* PtNiCu2 in I4/mmm, neutral Ni-on-Cu antisite, 32-atom cell: HISS (remark: doubtful) net spin moment of the cell 9.317 μB
* Zr3GeO8 in No. 121, substitutional hafnium on the zirconium site (8-fold site), 1/6 substitution: HSE06 hybrid DFT calculated widest gap near the Fermi level 5.752 eV, calculated gap between filled and empty levels 5.752 eV
* (010)-oriented ZrTiTe3 surface in No. 11, 3.8 Å slab: HSE06 hybrid DFT calculated band gap 0.51 eV
* hexagonal FeGe in P6/mmm, (10-11) surface, 10.6 Å film: HSE12s (remark: doubtful) work function 4.70 eV
* ZrCoZnIn in No. 216, neutral zinc-on-zirconium antisite defect, 32-atom simulation cell: DFT-LDA density of states within about 0.4 eV of the Fermi level 0.643 states/eV per atom, net spin moment of the cell 0.002 μB, largest spin moment on one atom 0.001 μB
* VMo2CrN4 in P-6m2, (11-20) surface, 5.5 Å film: HSE06 hybrid DFT (remark: doubtful: it includes the strain energy of another functional's geometry) surface energy 2.64 J/m2
* Sr6SeTe5 in No. 12, neutral strontium monovacancy (site 1 of 2), 36-atom simulation cell: HISS (remark: doubtful) net spin moment of the cell 2 μB
* (001)-oriented tantalum surface in No. 229, 11.5 Å slab: SCAN+rVV10 (remark: doubtful: it includes the strain energy of another functional's geometry) surface energy 2.92 J/m2 [expt.: Ta (Im-3m): mean surface energy 2.5 J/m² (solid at melting point)]
* MgLa2Cu3Zn4 in P-4m2, neutral Cu vacancy (8-fold site), 30-atom cell: r2SCAN meta-GGA (remark: doubtful: the cells may differ in a second way, such as a distortion that only some of them made, so their differences needn't come from the stated change) mean outward shift of the defect site's first shell of neighbours 0.144 Å, largest shift of a host atom 0.249 Å
* ditungsten boride in No. 140, substitutional nitrogen on the boron site, 1/8 substitution: HSE06 hybrid DFT density of states within about 0.4 eV of the Fermi level 0.414 states/eV per atom
* L12 MnNi3, substitutional titanium on the nickel site, 1/24 substitution: r2SCAN+rVV10 (remark: doubtful) substitution energy -0.40 eV
* diindium pentatelluride in No. 12, neutral tellurium monovacancy (next to 4 Te), 35-atom simulation cell: DD-r2SCANH net spin moment of the cell 2 μB, largest spin moment on one atom 0.350 μB
* LaCr4Cu3O12 in Im-3, Cl substituting for O, 1 in 24: DFT (PBEsol) density of states within about 0.4 eV of the Fermi level 0.387 states/eV per atom, spin polarisation near the Fermi level 78.25 %, net spin moment of the cell 13 μB, largest spin moment on one atom 1.869 μB
* Co2Pt3NiAu2 in P-1: DFT (PBEsol) density of states within about 0.4 eV of the Fermi level 0.986 states/eV per atom, spin polarisation near the Fermi level -54.12 %, largest spin moment on one atom 1.936 μB
* CaCdI4 in No. 12, ultrathin sheet, 1L: DFT-LDA electron effective mass 0.50 m_e
* BaMgIn3 in No. 119: r2SCAN meta-GGA elastic Debye temperature 236.9 K
* Pt2NiAg in No. 166: EAM (force field) bulk modulus 189 GPa
* Sn3Te in P4/mmm, (110) surface, 9.2 Å film: v2-sregTM (remark: doubtful) density of states within about 0.2 eV of the Fermi level 0.524 states/eV per atom
* TiTaMoCo in F-43m: EAM (force field) shear modulus (Hill average) 49.48 GPa, Young's modulus (Hill average) 134.7 GPa, elastic constant C11 190.6 GPa, elastic constant C12 147.2 GPa, elastic constant C44 85.03 GPa, Poisson's ratio (Hill average) 0.361
* tetragonal GeS2 in I-42d: BLYP volume 27.9 Å³/atom [expt.: volume 22.88 Å³/atom (diffraction)]
* BaSr2AlO4F in No. 140: DD-r2SCANH calculated widest gap near the Fermi level 7.785 eV, calculated gap between filled and empty levels 7.785 eV
* CoNi4Ag3 in No. 65: HSE06 hybrid DFT largest spin moment on one atom 2.021 μB
* Ga8P6AsSb in Amm2: DFT-LDA calculated widest gap near the Fermi level 0.739 eV, calculated gap between filled and empty levels 0.739 eV
* silica in No. 122, substitutional iron on the silicon site, 25% Fe doping: r2SCAN meta-GGA (remark: doubtful: the cells may differ in a second way, such as a distortion that only some of them made, so their differences needn't come from the stated change) lattice constant a 4.950 Å, lattice constant c 7.709 Å, mean distance from the doped site to its 4 nearest neighbours 1.774 Å, change in volume per atom 5.559 %